{"compound": "YBiO₂Te", "space_group": "#107", "system": "neutral interstitial Y (Yᵢ), 25-atom cell", "method": "PBE", "calculated largest eigenvalue gap in the neighborhood of the Fermi level [eV]": 1.341, "calculated gap between the highest occupied and lowest unoccupied levels [eV]": 0.000}
{"compound": "tetragonal zirconium(IV) oxide (100)", "system": "5.4 Å film", "experiment": "ZrO2 (phase not stated): electron affinity 2.4 eV", "method": "HSE06@PBE", "electron affinity χ [eV]": 1.47}
{"compound": "iron monoaluminide", "system": "thin (110)-oriented layer, about 8 Å thick", "method": "PBEsol", "electronic DOS in a window of about ±0.2 eV centered on the Fermi energy [states/eV per atom]": 0.965, "electron spin polarization in an energy window around E_F [%]": -58.64, "highest spin moment of any atom [μB]": 1.950}
{"compound": "NbPS (001)", "space_group": "#71", "system": "11.9 Å film", "method": "r2SCAN+rVV10", "remark": "doubtful: it includes the strain energy of another functional's geometry", "γ_surf [J m⁻²]": 1.54}
{"compound": "Mg4ZnO5", "space_group": "C2/m", "system": "(100) surface, 8.6 Å film", "method": "PBEsol", "ionization energy [eV]": 4.36}
{"compound": "NiPdSi₂", "space_group": "#11", "method": "PET-OMat-S (machine-learned potential)", "frequency of the lowest Γ-point optical mode (negative values denote imaginary frequencies) [1/cm]": 115.9}
{"compound": "zinc-blende boron antimonide", "method": "PET-OMAD-S (machine-learned potential)", "volume [A^3/atom]": 17.8}
{"compound": "In3Al5P8", "space_group": "Cm", "system": "neutral Al-on-P antisite (site 7 of 8), 32-atom cell, from the pure elements", "method": "PBEsol", "remark": "doubtful", "energy of formation [eV]": 3.55}
{"compound": "Au₃K₃Sb₂", "space_group": "#166", "system": "Mg on the Au site (Mg_Au), 1 in 12", "method": "PBE", "remark": "doubtful", "energy of substitution [eV]": 0.16}
{"compound": "In₂Sc₆CN", "space_group": "#225", "method": "PBE", "compression modulus [GPa]": 102}
{"compound": "Ga₂PtFe (110)", "space_group": "#123", "system": "6.3 Å film", "method": "PBEsol", "remark": "doubtful", "mean NN distance [Å]": 2.510, "z_max − z_min of the slab's atomic positions [Å]": 4.496, "shortest interatomic distance [Å]": 2.410}
{"compound": "Al₄RhCo (112̄0)", "space_group": "#166", "system": "6.1 Å film", "method": "PBE", "work function Φ [eV]": 4.35}
{"compound": "rutile titanium(IV) oxide (100)", "space_group": "#136", "system": "9.2 Å film", "experiment": "TiO2 (rutile, P42/mnm): electron affinity 4 eV", "method": "PBEsol", "electron affinity χ [eV]": 5.24}
{"compound": "GeSiO4", "space_group": "P21/c", "system": "(001) surface, 4.7 Å film", "method": "PBE", "γ_surf [J m⁻²]": 0.68}
{"compound": "Pt2GeSi", "space_group": "Pmc21", "system": "Cu substituting for Pt (next to 4 Ge, 4 Pt and 2 Si), 1 in 16", "method": "PBE", "remark": "doubtful: it includes the strain energy of another functional's geometry", "energy of substitution [eV]": 1.25}
{"compound": "SnNiSb₂", "space_group": "#160", "method": "PBEsol", "unit-cell parameter a [Å]": 4.215, "c [Å]": 21.52, "density ρ [g/cc]": 6.333, "mean NN distance [Å]": 2.541, "shortest interatomic distance [Å]": 2.430}
{"compound": "TiZn₄SiO₈", "space_group": "#216", "method": "PBEsol", "density ρ [g/cc]": 5.424, "mean NN distance [Å]": 1.839, "unit-cell parameter a [Å]": 8.292, "mean bond length at the Zn site for 6-fold coordination [Å]": 2.099}
{"compound": "In7Bi", "space_group": "P-6m2", "system": "neutral In vacancy (site 1 of 3), 24-atom cell, In-rich", "method": "PBE+D3(BJ)", "remark": "doubtful: it includes the strain energy of another functional's geometry", "energy of formation [eV]": 0.40}
{"compound": "GaAlO3", "space_group": "R3c", "system": "Ge substituting for Al, 25% Ge", "experiment": "GaAlO3 (alloy, R-3c): band gap 6.45 eV (film, XPS energy-loss onset)", "method": "PBEsol", "remark": "doubtful: the moment doesn't fit the electron count, so bands are partly filled on this k-mesh", "calculated largest eigenvalue gap in the neighborhood of the Fermi level [eV]": 2.551, "calculated gap between the highest occupied and lowest unoccupied levels [eV]": 0.000}
{"compound": "Al₂GaInN₄ (010)", "space_group": "#8", "system": "6.5 Å film", "method": "PBEsol", "electron affinity χ [eV]": 4.02}
{"compound": "trisodium orthovanadate (100)", "space_group": "#121", "system": "12.5 Å film", "method": "HSE06", "calculated minimum direct band gap [eV]": 3.873}
{"compound": "MoTaS₄", "space_group": "#6", "system": "2D slab, 2 layers", "method": "PBE+D3(BJ)", "electronic DOS in a window of about ±0.2 eV centered on the Fermi energy [states/eV per atom]": 0.467}
{"compound": "ZnMgSr₄N₄ (100)", "space_group": "#65", "system": "10.8 Å film", "method": "r²SCAN", "ionization energy [eV]": 3.17}
{"compound": "AlV₂O₄", "space_group": "#74", "system": "Ti on the vanadium site (Ti_V) (6-fold site), 1 in 8", "method": "r²SCAN", "electronic DOS in a window of about ±0.4 eV centered on the Fermi energy [states/eV per atom]": 0.249, "electron spin polarization in an energy window around E_F [%]": 98.68, "total spin magnetic moment of the cell [μB]": 19, "highest spin moment of any atom [μB]": 2.399}